Simulation summary

1. Ni (space group Fm-3m): DFT (LDA) single-crystal elastic constant C12 212.7 GPa, single-crystal elastic constant C44 157.4 GPa, maximum local spin moment 0.612 μB, ν_H 0.307, longitudinal wave speed c_L in a polycrystal 6.534 km/s, polycrystalline shear wave velocity 3.445 km/s; vs measured: C12 = 147 GPa (fcc, single crystal), C44 = 125 GPa (single crystal, 300 K), ordered moment = 0.62 μB (for Ni, neutron scattering), Poisson's ratio = 0.31 (polycrystal, 295 K), longitudinal speed of sound = 5.63 km/s (polycrystal, 293 K), transverse speed of sound = 3000 m/s (298 K)
2. ferrite (Fe): optB88-vdW single-crystal elastic constant C12 148.2 GPa, single-crystal elastic constant C44 102.7 GPa, maximum local spin moment 2.115 μB, ν_H 0.305, longitudinal wave speed c_L in a polycrystal 6.109 km/s, polycrystalline shear wave velocity 3.237 km/s; vs measured: C12 = 134.6 GPa (α), C44 = 118 GPa (cubic, single crystal, 298 K, adiabatic), ordered moment = 2.175 μB (α, for Fe, 300 K, spin moment), Poisson's ratio = 0.293 (293 K), longitudinal speed of sound = 5.85 km/s (293 K, isotropic solid), transverse speed of sound = 3.24 km/s (polycrystal, 295 K)
3. Co (space group Fm-3m): RPBE single-crystal elastic constant C12 149.0 GPa, single-crystal elastic constant C44 130.3 GPa, maximum local spin moment 1.762 μB, ν_H 0.286, longitudinal wave speed c_L in a polycrystal 5.971 km/s, polycrystalline shear wave velocity 3.269 km/s; vs measured: C12 = 160 GPa (298 K), C44 = 92 GPa (298 K), Poisson's ratio = 0.337 (β (fcc), 298 K); Co (cubic close-packed (fcc), nanocrystalline, Fm-3m): ordered moment = 1.8 μB (film, 21.6 nm, for Co, 300 K, SQUID magnetometry); Co (fcc + hcp): transverse speed of sound = 2.98 km/s (polycrystal, cast, mixed 33% fcc and 67% hcp); Co (hcp, P63/mmc): longitudinal speed of sound = 5798 m/s (polycrystal)